CaAuSn (Pnma): calculated and measured properties

### Volume
| source | value | notes |
|---|---|---|
| DFT-r2SCAN | 23.97 Å³/atom | calculated |
| lab | 23.54 Å³/atom | diffraction |